DFT results

Mo2Ni (No. 140) by mBEEF -> mean density of states in a window of roughly ±0.2 eV centred on EF 1.000 states/eV per atom
Co4Al3Si (R3), +3.6% shear strain between [1-100] and [0001] by hybrid DFT (HSE06) -> theoretical energy gap 0.00 eV
KO (potassium peroxide) (No. 64), -1.5% uniaxial strain parallel to [100] by PET-MAD-S 1.6+D3(BJ) (machine-learned potential) -> strain energy 0.725 meV/atom, applied uniaxial stress (σ > 0 for tension) -0.840 GPa
Sn5SSe3Te (No. 107) by HSE03 (remark: doubtful: the gap is so narrow that the bands may be crossed or inverted) -> theoretical energy gap 0.10 eV
Hf4ZnGaN2 (No. 187) by DFT (r2SCAN) -> average volume per atom 15.3 A^3/atom
Zn4O3S (No. 121) by hybrid DFT (HSE06) -> theoretical lowest direct bandgap 2.307 eV, mh* (harmonic average over directions) 0.567 mₑ
Be4CdTe5 (P3m1) by DFT (r2SCAN) -> mh* (harmonic average over directions) 0.453 mₑ
Cu5Co7 (No. 156) by PET-OMat-S (machine-learned potential) -> isotropic shear modulus μ (Hill approximation) 69.10 GPa, Hill-averaged Young's modulus 181.7 GPa, elastic stiffness c11 277.3 GPa, elastic stiffness c12 136.0 GPa, elastic stiffness c13 87.35 GPa, elastic stiffness c33 296.9 GPa
orthorhombic BaCu2Se2 by r2SCAN-L -> theoretical energy gap 0.84 eV [experiment: optical gap 1.8 eV (roughly, at room temperature, by optical transmission and diffuse reflectance, on a polycrystal)]
Ga3Al2P4Sb (No. 160), -0.75% (11-20) biaxial strain by hybrid DFT (HSE06) -> theoretical energy gap 0.57 eV
C5H10N2O6 (No. 4), at 8 GPa by HSE06+D3(BJ) -> theoretical lowest direct bandgap 6.441 eV
CoPt2Cu (P4/mmm) by DFT (r2SCAN) -> mean density of states in a window of roughly ±0.2 eV centred on EF 0.671 states/eV per atom, average vF 4.814 10⁵ m/s, spin polarization ratio near the Fermi energy -49.59 %, isotropic shear modulus μ (Hill approximation) 88.82 GPa, Hill-averaged Young's modulus 234.9 GPa, elastic stiffness c11 403.5 GPa
MnCo5Tl6 (No. 65), -1% (001) biaxial strain by DFT-PBEsol -> mean density of states in a window of roughly ±0.4 eV centred on EF 0.980 states/eV per atom, spin polarization ratio near the Fermi energy -39.01 %, highest spin moment of any atom 3.541 μB, strain energy 1.263 meV/atom, mean in-plane stress (negative in compression) -1.264 GPa
BaTiAs2O8 (No. 147), +3% (0001) biaxial strain by DFT (r2SCAN) -> strain energy 4.804 meV/atom, mean in-plane stress (negative in compression) 1.945 GPa
InAuS (No. 166) by DFT-PBEsol -> formation energy per atom 0.01 eV atom⁻¹
Rb2Li2RhO4 (No. 12) by SevenNet-l3i5 (machine-learned potential) -> minimum optical phonon frequency ω_min at the Γ point (imaginary modes negative) 58.36 cm^-1